We ran DFT (r2SCAN) on orthorhombic Co2IrPd2 (Immm) and found that its atomic volume is 13.5 Å3/atom.
We ran r2SCAN+U on monoclinic Co3Fe6Ge3O16 (Cm) and found that its atomic volume is 10.7 Å3/atom.
When rhombohedral SrEu(CO3)2 (R3m) is calculated with r2SCAN+rVV10, the atomic volume is 12.4 Å3/atom.
We ran r2SCAN+rVV10 on K2CuP2O7 (P-421m) and found that its atomic volume is 14.6 Å3/atom. Experimentally, K2CuP2O7 (P-421m) has a volume of 14.76 Å³/atom (100 K, diffraction).
When tetragonal Pd2Au7In3 (P4/mmm) is calculated with DFT (r2SCAN), the atomic volume is 17.8 Å3/atom.
We ran DFT (r2SCAN) on tetragonal Cs2MnBr5 (P4/mmm) and found that its atomic volume is 38.7 Å3/atom.
We ran DFT (r2SCAN) on Ti2Hg2C (P63/mmc) and found that its atomic volume is 16.6 Å3/atom.
We ran DFT (r2SCAN) on Pb3Zr2S3 (P-6m2) (no spin) and found that its atomic volume is 24.3 Å3/atom.
We ran hybrid DFT (HSE06) on K2Ba2Te2O9 (P-3m1) and found that its atomic volume is 15.1 Å3/atom.
We ran DFT-PBE on VWB4 (P63mc) (no spin) and found that its atomic volume is 8.8 Å3/atom.
We ran DFT (r2SCAN) on cubic PbAcNi2O6 (Fm-3m) and found that its atomic volume is 11.4 Å3/atom.
When rhombohedral TbH2Br (R-3m) is calculated with r2SCAN+rVV10, the atomic volume is 15.7 Å3/atom.
We ran DFT (r2SCAN) on hexagonal TaV6Ge6 (P6/mmm) and found that its atomic volume is 14.8 Å3/atom.
We ran r2SCAN+rVV10 on Na2S4O6·2H2O (C2) and found that its atomic volume is 12.8 Å3/atom.
When monoclinic BaSiB2O6 (P2_1/c) is calculated with DFT (r2SCAN), the atomic volume is 11.4 Å3/atom.
When rhombohedral Rb2Sr2NF3 (R-3m) is calculated with r2SCAN+rVV10, the atomic volume is 19.9 Å3/atom.
We ran DFT (r2SCAN) on monoclinic CsLi2CuF5 (C2/c) and found that its atomic volume is 16.9 Å3/atom.
When CsCuCdSe2 (Cccm) is calculated with r2SCAN+rVV10, the atomic volume is 26.6 Å3/atom.
We ran DFT (r2SCAN) on Ti2NH (I41/amd) and found that its atomic volume is 9.4 Å3/atom.
We ran DFT (r2SCAN) on hexagonal BaCdGe (P-6m2) and found that its atomic volume is 30.8 Å3/atom. Experimentally, BaCdGe (P63/mmc) has a volume of 29.99 Å³/atom (diffraction).
We ran r2SCAN+U on Cs3Mo2Br9 (R3m) and found that its atomic volume is 35.5 Å3/atom. In experiments on Cs3Mo2Br9 (P63/mmc), the volume is 33.06 Å³/atom (diffraction).
When CaTiSiO5 (C2/c) is calculated with r2SCAN+U, the atomic volume is 11.5 Å3/atom. When it is measured, the volume is 11.45 Å³/atom (diffraction).
We ran r2SCAN+rVV10 on monoclinic Ca3U2O9 (C2/c) and found that its atomic volume is 15.5 Å3/atom.
When orthorhombic LuBiSe3 (Fddd) is calculated with r2SCAN+rVV10, the atomic volume is 29.3 Å3/atom.
We ran DFT (r2SCAN) on perovskite cerium tantalum nitride (Pnma) and found that its atomic volume is 12.6 Å3/atom.
We ran DFT-PBE on MoNi6Rh2 (P-31m) and found that its atomic volume is 12.3 Å3/atom.
We ran DFT-PBE on orthorhombic CsMoTeO6 (Imma) and found that its atomic volume is 16.2 Å3/atom.
When trigonal lanthanum monobromide (LaBr) (P-3m1) is calculated with vdW-DF-cx, the atomic volume is 37.5 Å3/atom.
We ran DFT (r2SCAN) on orthorhombic BaPd5Sb3 (Cmcm) (NSP calculation) and found that its atomic volume is 21.7 Å3/atom.
When Gd6IrAg2 (P-62m) is calculated with DFT (r2SCAN), the atomic volume is 27.1 Å3/atom.
We ran r2SCAN+U on monoclinic CuMnF4 (C2/m) and found that its atomic volume is 12.3 Å3/atom.
We ran DFT-PBE on tetragonal UAsS (P4/nmm) and found that its atomic volume is 20.2 Å3/atom. Measurements on UAsS (P4/nmm) find a volume of 20.41 Å³/atom (diffraction).